DFT results

[RPBE+D3] GaInCu2Te4 (I-4, no. 82): calculated band gap = 0.3 eV; vs experimental value: GaInCu2Te4 (alloy, I-42d): band gap 1.27 eV (film, optical absorption)
[PBEsol+D3(BJ)] Al2NP (R3m), +1.5% biaxial strain in the (0001) plane, other dimensions held: calculated band gap = 0.0 eV
[DFT (LDA)] ordered TiS1.5Te0.5 (P3m1, no. 156): calculated band gap = 0.0 eV
[RPBE] TiCoTa (P3m1, no. 156), same cell size and shape as TaCoMo: calculated band gap = 0.0 eV